Computed values

| compound | space group | system | observed | functional | remark | result |
|---|---|---|---|---|---|---|
| β-InSe | P6_3/mmc | - | - | PBE+D3(BJ) | - | atomic volume 29 Å3/atom |
| WS2 | - | free-standing 2D crystal | - | RPBE | - | E_vac − E_CBM 3.9 eV |
| CrSSe | P3m1 | biaxial ε∥ = -3%, (0001) plane | - | rev-vdW-DF2 | - | atomic volume 18 Å3/atom |
| Y2HfSiO7 | Cm | - | - | r²SCAN+rVV10 | - | atomic volume 14 Å3/atom |
| beta-MnO2 | P42/mnm | - | - | optB86b-vdW | not the ground state; doubtful | density of electronic states g(E) within roughly 0.2 eV on either side of the Fermi level 0.184 states/eV per atom; electron spin polarization in an energy window around EF 30.55 % |
| Hf2VN3 | Immm | ferromagnetic | - | r2SCAN meta-GGA | - | net magnetization 0.4 μB per atom |
| zinc blende HgSe | - | - | bulk modulus = 50 GPa (zincblende) | DFT (PBE) | - | bulk modulus K 43 GPa |
| InAlO3 | R32 | +1.5% uniaxial strain along [1-100] | - | SevenNet-0 (machine-learned potential) | - | strain energy 1.553 meV atom⁻¹; uniaxial stress (tension positive) 3.049 GPa |
| Hf3W3Zr2C4 | P3m1 | biaxial ε∥ = +3.6%, (0001) plane | - | DFT (PBEsol) | - | atomic volume 15 Å3/atom |
| Cu2SSe | P3m1 | biaxial ε∥ = -1%, (0001) plane | - | DFT-LDA | - | atomic volume 17 Å3/atom |
| 3C-SiC | F-43m | at 6 GPa | SiC (F-43m) at ambient pressure: electronic permittivity = 6.52; SiC (hexagonal (synthetic moissanite), P63mc) at ambient pressure: size of the birefringence = 0.043 (single crystal, at 589 nm); SiC (β, F-43m) at ambient pressure: refractive index = 2.63 (at 589 nm) | DFT (PBE) | - | mean electronic dielectric constant ε∞ 6.931; static refractive index n(0) averaged over directions 2.633; double refraction (ne − no) 0.000 |
| ZnGaPS | R3m | - | - | DFT (PBEsol) | - | cell parameter a 3.818 Å; c lattice constant 18.74 Å; theoretical density 4.171 g/cc; average nearest-neighbor distance ⟨dNN⟩ 2.331 Å; minimum distance from S to its nearest neighbors 2.341 Å; maximum first-shell bond length around sulfur 2.355 Å |
| SnO | Pmn2_1 | - | SnO (tP4, P4/nmm): density = 6.45 g/cm³ | rVV10 | - | cell parameter a 3.409 Å; unit-cell edge length b 5.887 Å; c lattice constant 3.927 Å; theoretical density 5.676 g/cc; average nearest-neighbor distance ⟨dNN⟩ 2.167 Å; minimum distance from O to its nearest neighbors 2.167 Å |
| pyrite-type RuS2 | - | biaxial ε∥ = -0.75%, (001) plane | unstrained RuS2 (laurite, Pa-3): band gap = 1.4 eV (approximate value) | DFT-LDA | - | calculated band gap 0.7 eV |
| Hf3Zr2S3Se7 | P3m1 | biaxial ε∥ = +1.5%, (0001) plane | - | MACE-MPA-0+D3(BJ) (machine-learned potential) | - | strain energy 4.367 meV atom⁻¹; ⟨σ∥⟩ (tension positive) 1.916 GPa |
| 4H-SrMnO3 | - | under uniaxial strain of +0.8% in the [1-100] direction | unstrained SrMnO3 (cubic, Pm-3m): ordered moment = 2.6 μB (for Mn, 77 K) | DFT (PBEsol) | not the ground state | largest local magnetic moment (spin contribution) 2.639 Bohr magnetons; strain energy 0.404 meV atom⁻¹; uniaxial stress (tension positive) 1.616 GPa |